compound, space group, case, method, remark, result, expt.
H4PbNCl3, R3, +1.12% shear strain between [1-100] and [0001], hybrid DFT (HSE06), -, theoretical band gap 3.49 eV, -
VPdS2 (vanadium palladium sulfide), P-6m2, -, hybrid DFT (HSE06), -, volume 15.5 Å³ per atom, -
Hg7Se2Te5, R3m, -, Stillinger-Weber (force field), -, shear modulus (Hill average) 15.35 GPa; Young's modulus (Hill average) 41.33 GPa; elastic constant C11 67.32 GPa; elastic constant C12 34.79 GPa; elastic constant C13 32.09 GPa; elastic constant C33 69.48 GPa, -
Rb2CdThSe4 (rubidium cadmium thorium selenide), P2/m, -, PET-OMat-S (machine-learned potential), -, formation energy -1.28 eV per atom, -
Pt-Ag compound Pt7Ag, Fm-3m, on the lattice of Pt7Ni, DFT (r2SCAN), -, lowest optical phonon at the zone centre (negative if imaginary) 94.86 cm⁻¹, -
LaPdZnGa2, I-4m2, -, PET-OMat-S (machine-learned potential), -, volume 20.1 Å³ per atom, -
MgPbSn2Te4, P2/m, -, PET-MAD-S 1.6 (machine-learned potential), without LO-TO splitting, highest zone-center phonon frequency 164 cm⁻¹, -
ZrMn2B4 (zirconium manganese boride), Imm2, -, WC, -, theoretical band gap 0.00 eV, -
Li2GaBSe4, I-4, on the lattice of Li2GaBS4, DFT (PBEsol), -, static dielectric constant 8.3, -
Au3Sn6BiSb2 (gold tin bismuth antimonide), C2/m, +1.5% uniaxial strain along [001], optB86b-vdW, -, density of states within about 0.4 eV of the Fermi level 0.481 states/eV per atom, -
Pt, R-3m, -, SOGGA, -, volume 14.9 Å³ per atom, Pt (Fm-3m): volume = 15.09 Å³/atom (diffraction)
Mo2SSe2Te, Pm, "+2% biaxial strain in the (001) plane, other dimensions held", r2SCAN+D3(BJ), -, "energy relative to the unstrained cell 11.20 meV/atom; mean in-plane stress, positive in tension 4.085 GPa", -
PbBiO2F, P21/m, -, DFT (PBEsol), -, volume 18.1 Å³ per atom, -
Co3CuAl2, P4mm, +3% biaxial strain in the (001) plane, DFT (r2SCAN), -, theoretical band gap 0.00 eV, -
Mo-W-Ir-Cu compound MoW3Ir2Cu2, C222, -, DFT (r2SCAN), -, volume 14.3 Å³ per atom, -
LiInTe2 (lithium indium telluride), P-3m1, "+1.5% uniaxial strain along [11-20], other dimensions held", hybrid DFT (HSE06), -, theoretical band gap 0.76 eV, "unstrained LiInTe2 (tetragonal, I-42d): band gap = 1.5 eV (direct)"
Ni3NCl2I, Pm, -, DFT (r2SCAN), doubtful; without LO-TO splitting, highest zone-center phonon frequency 700 cm⁻¹, -
YPd5Si (yttrium palladium silicide), P4/mmm, -, WC, -, formation energy -0.83 eV per atom, -
LaFe2C2 (lanthanum iron carbide), I4/mmm, +4.5% biaxial strain in the (001) plane, DFT (r2SCAN), -, "density of states within about 0.2 eV of the Fermi level 0.509 states/eV per atom; energy relative to the unstrained cell 41.41 meV/atom; mean in-plane stress, positive in tension 12.71 GPa", -
SrMg2H6 (strontium magnesium hydride), P-31m, -2.25% biaxial strain in the (11-20) plane, DFT (LDA), -, "energy relative to the unstrained cell 2.565 meV/atom; mean in-plane stress, positive in tension -1.519 GPa", -
Sr-Ca-La-Ir compound SrCa2LaIr, P4/mmm, -, DFT (PBEsol), -, formation energy -0.24 eV per atom, -
NbTi2C2N, P3m1, -, DFT (r2SCAN), -, formation energy -1.19 eV per atom, -
NaYO2 (sodium yttrium oxide), P63/mmc, -1% uniaxial strain along [11-20], DFT (PBEsol), without LO-TO splitting, highest zone-center phonon frequency 523 cm⁻¹, -
BeAg2SnTe4 (beryllium silver tin telluride), I-42m, -, hybrid DFT (HSE06), doubtful, theoretical smallest direct gap 0.320 eV, -